* HfMoC2 [R-3m]: r²SCAN volume 11 Å³/atom
* BiBa₂ [I4/mmm, #139]: r²SCAN phonon-limited resistivity at 300 K along the best direction 80.90 μΩ cm
* HfNF [R3̄m, #166]: r²SCAN+rVV10 net moment 0.0 μB/atom
* Zr2TcOs [Fm-3m]: r²SCAN volume 18 Å³/atom
* WZnO₄ [P2/c, #13]: r²SCAN volume 11 Å³/atom; vs experimental value: volume 11.07 Å³/atom (293 K, diffraction)
* BaS₃ [P2₁2₁2, #18]: r²SCAN+rVV10 density 3.66 g/cm³, energy above competing phases 59 meV/atom, cohesive energy 4.13 eV/atom; vs experimental value: BaS3 (P-421m): density 3.94 g/cm³
* VH₂ [I4/mmm, #139]: r²SCAN+rVV10 net moment 0.0 μB/atom
* Au₃Cs₃Sb₂ [R3̄m, #166]: r²SCAN+rVV10 net moment 0.0 μB/atom
* ZnCd₂Sr₂ [Immm, #71]: r²SCAN net moment 0.0 μB/atom
* VS [P63/mmc]: r²SCAN density 4.40 g/cm³, energy above competing phases -101 meV/atom, cohesive energy 5.13 eV/atom; vs experimental value: density 4.89 g/cm³ (hexagonal, theoretical density)
* IrMgSb [P6₃/mmc, #194]: r²SCAN+rVV10 volume 18 Å³/atom
* MgSnSe2 [R-3m]: r²SCAN+rVV10 volume 24 Å³/atom
* RbTaF6 [R-3]: r²SCAN density 4.87 g/cm³, energy above competing phases -58 meV/atom, cohesive energy 5.27 eV/atom
* InCl [Cmcm, #63]: optB86b-vdW energy of formation -1.0 eV/atom; vs experimental value: InCl (P213): formation enthalpy -186 kJ/mol, or -0.964 eV/atom (298 K)
* HgIO₃ [P1̄, #2]: r²SCAN+rVV10 energy of formation -0.3 eV/atom
* BaCaPt [Pnma], compare: mixture: PBEsol volume in PBEsol 29.31 Å³ per atom, formation energy in PBEsol -0.649 eV per atom